Computed values

## strontium cobalt rhenium oxide (Sr2CoReO6) in P21/c
HSE results
band gap by HSE06: 1.33 eV

## cesium nickel iron oxide (Cs2NiFeO4) in I-4
HSE results
band gap by HSE06: 3.00 eV

## strontium technetium oxide (SrTcO3) in Pnma
HSE results
band gap by HSE06: 2.68 eV

## cesium ferrate(VI) in C2/m
HSE results
band gap by HSE06: 3.54 eV

## CsRu(PO4)2 in C2/m
HSE results
band gap by HSE06: 2.17 eV

## manganese trifluoride in C2/c
HSE results
band gap by HSE06: 1.83 eV

## Ba2NiMnO6 in R-3m
HSE results
band gap by HSE06: 0.00 eV

## thallium nickel chloride (TlNiCl3) in Pm-3m
HSE results
band gap by HSE06: 3.08 eV

## α-ferrous sulphate
HSE results
band gap by HSE06: 3.94 eV

## barium cobalt oxide (Ba3Co3O8) in P21/m
HSE results
band gap by HSE06: 2.32 eV

## LiNbO3-type ReLiO3
HSE results
band gap by HSE06: 0.39 eV

## magnesium nickel chloride (MgNi2Cl6) in C2/m
HSE results
band gap by HSE06: 4.47 eV

## K5Co2F12 in C2/m
HSE results
band gap by HSE06: 2.13 eV

## nickel(III) fluoride in C2/c
HSE results
band gap by HSE06: 1.78 eV

## magnesium nickel cobalt oxide (MgNi2Co2O5) in R-3m
HSE results
band gap by HSE06: 3.91 eV

## chromium vanadium oxide (CrVO3) in R3c
HSE results
band gap by HSE06: 2.17 eV

## trivanadium pentoxide in Cmc21
HSE results
band gap by HSE06: 1.71 eV
measured: V3O5 (P2/c): optical gap 0.62 eV (298 K)

## lithium iron dioxide in Pmc21
HSE results
band gap by HSE06: 4.73 eV

## β-Mn2V2O7 in C2/m
HSE results
band gap by HSE06: 2.18 eV
measured: band gap 1.75 eV (beta, monoclinic thortveitite-like, powder, UV-vis diffuse reflectance)

## chromium vanadium sulfide (Cr5VS8) in F-43m
HSE results
band gap by HSE06: 0.64 eV

## CoMn2O4 in I41/amd
HSE results
band gap by HSE06: 1.83 eV

## MnSi2B2O8 in P-3
HSE results
band gap by HSE06: 6.71 eV

## α-molybdenum(V) chloride in C2/m
HSE results
band gap by HSE06: 1.36 eV

## nickel osmium oxide (NiOs2O6) in P-31c
HSE results
band gap by HSE06: 1.29 eV

## lanthanum copper manganese oxide (LaCu3Mn4O12) in Im-3
HSE results
band gap by HSE06: 0.00 eV

## cadmium manganese iron sulfide (Cd2Mn5Fe2S10) in C2
HSE results
band gap by HSE06: 2.11 eV

## FeMoO4 in Cmcm
HSE results
band gap by HSE06: 2.71 eV

## nickel rhodium oxide (NiRhO3) in R-3
HSE results
band gap by HSE06: 0.00 eV

## ordered Ba0.5Sr0.5NiO2 in C2/m
HSE results
band gap by HSE06: 1.09 eV

## rubidium lithium cobalt fluoride (Rb2LiCoF6) in R-3m
HSE results
band gap by HSE06: 3.64 eV

## potassium barium cobalt oxide (KBaCo2O4) in I-4
HSE results
band gap by HSE06: 2.25 eV

## nickel manganese chromium selenide (NiMn2Cr2Se6) in R-3
HSE results
band gap by HSE06: 0.95 eV